DFT results

Calculations on cadmoselite (CdSe) (r2SCAN+rVV10 optimized structure) with HSE (remark: on the structure from r²SCAN+rVV10, of the electrons alone, at long wavelengths) yield a n of 2.44 and a refractive index anisotropy (Δn) of 0.0189. Experiment gives it a refractive index of 2.5 (infrared transparency range) and a size of the birefringence of 0.0195 (single crystal, at 2600 nm). Calculations on rutile MnF$_{2}$ [P4$_{2}$/mnm] with PBEsol+U, on the crystal relaxed again in that yield a highest zone-center phonon frequency with LO-TO splitting of 479 cm^-1. Calculations on CoTa2O6 [P42/mnm] with PBE0 yield an a-axis length of 4.747 angstrom and a length of lattice vector c of 9.147 angstrom. As measured, it has a = 4.736, c = 9.171 Å (powder, neutron diffraction). With B3LYP, we obtain for B2 YAu a cell volume per atom of 24 Å3/atom. Experimentally, it has a volume of 22.54 Å³/atom (diffraction). With PBE0, we obtain for wurtzite-derived ZnSiN$_{2}$ a theoretical E$_{g}$^dir of 5.90 eV. Calculations on ilmenite NiTiO$_{3}$ with r²SCAN yield a cell volume per atom of 10 Å3/atom. In the lab, it shows a volume of 10.08 Å³/atom (diffraction). With HSEsol, we obtain for RhGa$_{3}$ [P4$_{2}$/mnm] an enthalpy of formation of -0.6 eV/atom. In experiments on RhGa3 (P42/mnm), the formation enthalpy is -179.6 kJ/mol, or -0.4654 eV/atom (powder, high-temperature direct synthesis calorimetry). Calculations on TlHgCl$_{3}$ [Pnma] with BEEF-vdW yield a cell volume per atom of 34 Å3/atom. With revPBE+D3, we obtain for MgIn$_{2}$S$_{4}$ [Imma] a modulus of elasticity in shear (isotropic) of 25.7 GPa, an E$_{iso}$ of 69.0 GPa and a Poisson's ratio (polycrystalline average) of 0.343. Calculations on Pb$_{2}$Nb$_{2}$O$_{3}$(SeO$_{3}$)$_{4}$ [C2/c] with SCAN yield a cell volume per atom of 16 Å3/atom. In the lab, it shows a volume of 15.45 Å³/atom (293 K, diffraction). With r2SCANh, we obtain for orthorhombic OsB$_{2}$ a bulk elastic modulus of 333 GPa. In experiments on it, the bulk modulus is 365 GPa (X-ray diffraction under pressure). With r2SCAN+D4, we obtain for Cu$_{12}$Sb$_{4}$S$_{13}$ tetrahedrite a cell volume per atom of 19 Å3/atom. As measured, Cu12Sb4S13 (I-43m) has a volume of 19.00 Å³/atom (295 K, diffraction).